Simulation summary

Al2Si2O7 (space group C2/c) / PBEsol / formation enthalpy: -2.99 eV atom⁻¹ [observed: Al2Si2O7 (phase not stated): formation enthalpy -767.5 kcal/mol (298 K)]
ScNbRu2Si2 (space group Pmn2_1, no. 31) / PET-OMat-S (machine-learned potential) / volume per atom: 15.5 Å³/atom
In2Al2PAs3 (space group Pmm2) / PET-OMat-S (machine-learned potential) / Debye temperature (elastic): 306.4 K
Mg2ZnO3 (space group P-3m1, no. 164), substitutional F impurity at the O site (FO) (next to 3 Mg and 3 Zn), +3% biaxial strain in the (0001) plane (cubic {111}), 1 in 12 substituted / r²SCAN (remark: doubtful: it includes the strain energy of another functional's geometry) / substitution energy: 1.45 eV
antifluorite Rb2Se (space group Fm-3m), (110) surface, 23.0 Å film / r²SCAN / theoretical lowest direct band-gap energy E_dir: 2.051 eV
Mo4Se4TeS3 (space group Cm, no. 8), substitutional Sb impurity at the Se site (SbSe) (site 1 of 4), site fraction 1/8 / r²SCAN+rVV10 (remark: doubtful: the moment doesn't fit the electron count, so bands are partly filled on this k-mesh) / cell spin magnetic moment: 0.820 Bohr magnetons / maximum spin magnetic moment on a single atom: 0.093 Bohr magnetons
hexagonal La2O3 (space group P-3m1), (10-11) surface, 8.9 Å film / PBE+D3 / electron affinity χ: 0.88 eV [observed: La2O3 (P-3m1): electron affinity 1.9 eV]
B1 ScN, substitutional W impurity at the Sc site (WSc), site fraction 1/16 / PBE / cell length a: 4.486 Å / average of the 6 shortest interatomic distances from the doping site: 2.152 Å / relative variation of the volume per atom: -1.625 %
ZrMoCN (space group P3m1), (11-20) surface, 7.5 Å film / LDA / vacuum work function: 3.97 eV
Si2GeO6 (space group C222) / PBEsol (remark: doubtful: the cell and its end members may not have kept one structure) / enthalpy of mixing ΔH_mix from the P6222 end members SiO2 and GeO2: 3.111 meV/atom
CeCo2Si2 (space group I4/mmm, no. 139), (100) surface, 5.8 Å thick layer / r²SCAN / specific surface energy: 2.12 J m⁻²
Cs2SnBr2I4 (space group Imm2, no. 44), (110) surface, 20.6 Å thick layer / HSE06@PBE / theoretical lowest direct band-gap energy E_dir: 1.400 eV [observed: Cs2SnBr2I4 (alloy, Fm-3m): band gap 1.4 eV (film, from diffuse reflectance spectra)]
ordered Hf0.2Ti0.8N (space group Immm, no. 71), (001) surface, 22.7 Å thick layer / LDA / D(E) averaged from about 0.2 eV below to about 0.2 eV above E_F: 0.426 states/eV per atom
TiGeSi (space group F222) / PET-MAD-S 1.6 (machine-learned potential) / formation enthalpy: -0.44 eV atom⁻¹
Ba4Mg2In2Si3Ge (space group Fmm2, no. 42), neutral Ge-on-Mg antisite (GeMg) (next to 1 Ge and 2 Si), 24-atom cell, μ_i = μ_i(pure element) / MACE-MPA-0 (machine-learned potential) / ΔE_f: -0.14 eV
Bi3SbSe2Te4 (space group Cm, no. 8), nanosheet, 1-layer / HSEsol (remark: doubtful) / valence band maximum below the vacuum level: 6.14 eV
alpha-quartz GeO2 (space group P3_221, no. 154) / PBE0@PBE / theoretical lowest direct band-gap energy E_dir: 6.212 eV [observed: band gap 6.6 eV (hexagonal, quartz type)]
MoSiC2 (space group P6_3mc, no. 186), (11-20) surface, 6.2 Å thick layer / PET-OMAD-S (machine-learned potential) / specific surface energy: 1.97 J m⁻²
α-GeSe (space group Pnma, no. 62) / rev-vdW-DF2 / cell length a: 11.13 Å / lattice parameter b: 3.904 Å / c: 4.350 Å / crystal density: 5.329 g/cm³ / mean distance to the closest neighbouring atom: 2.576 Å / mean layer spacing: 5.563 Å [observed: a = 10.82, c = 4.403 Å (orthorhombic black-phosphorus-like, Pnma setting, X-ray diffraction, on the paper's own axes), density 5.6 g/cm³ (orthorhombic, 298 K)]
L12 Pd3Au (space group Pm-3m) / PET-MAD-S 1.6 (machine-learned potential) / Debye temperature (elastic): 224.3 K
Fe2PtPd (space group Pmmm), (110) surface, 8.7 Å film / revPBE / D(E) averaged from about 0.2 eV below to about 0.2 eV above E_F: 0.891 states/eV per atom / spin polarization around the Fermi energy: -60.19 % / maximum spin magnetic moment on a single atom: 3.042 Bohr magnetons
In3GaTe2Se2 (space group P3m1, no. 156), substitutional Cd impurity at the In site (CdIn) (next to 1 In and 3 Te), site fraction 1/12 / PET-OMat-S+D3(BJ) (machine-learned potential) / substitution energy: 0.51 eV
clinoenstatite-type MgGeO3, (001) surface, 7.7 Å thick layer / PBE / mean distance to the closest neighbouring atom: 1.797 Å / geometric slab thickness excluding atomic radii: 6.485 Å / shortest nearest-neighbor distance: 1.690 Å
GeSiN2O (space group P2_1, no. 4), (100) surface, 4.8 Å thick layer / HSEsol / theoretical lowest direct band-gap energy E_dir: 4.281 eV
InGa2N3 (space group I-4m2, no. 119), at a (001) biaxial strain of +2%, indices referred to the ordered structure's axes / HSE06@PBE / theoretical largest spacing between adjacent energy levels near the Fermi level: 1.744 eV / theoretical HOMO-LUMO gap: 1.744 eV
GeSi5 (space group P-3m1), As substituting for Ge, 1 in 8 / PBE / substitution energy: 0.45 eV
RbKRhF6 (space group F-43m, no. 216), neutral Rb vacancy (VRb), supercell size: 36 atoms / PBE / cell spin magnetic moment: 4.921 Bohr magnetons / maximum spin magnetic moment on a single atom: 0.778 Bohr magnetons
wurtzite InN, neutral N vacancy (VN), supercell size: 36 atoms / optB88-vdW / theoretical largest spacing between adjacent energy levels near the Fermi level: 0.852 eV / theoretical HOMO-LUMO gap: 0.000 eV [observed: undoped InN (wurtzite, P63mc): band gap 0.69 eV (298 K)]
TaTiRu2 (space group P4/mmm, no. 123), (110) surface, 4.3 Å thick layer / PBE / theoretical band gap: 0.00 eV
FeB-type LaSi (space group Pnma) / PBE+D3 / volume per atom: 25.3 Å³/atom [observed: volume 25.16 Å³/atom (diffraction)]
L11 PtPd (space group R-3m, no. 166) / EAM (force field) / volume per atom: 14.7 Å³/atom
orthorhombic ZnSiN2 (space group Pna2_1, no. 33), (100) surface, 13.2 Å thick layer / PBE / valence band maximum below the vacuum level: 5.51 eV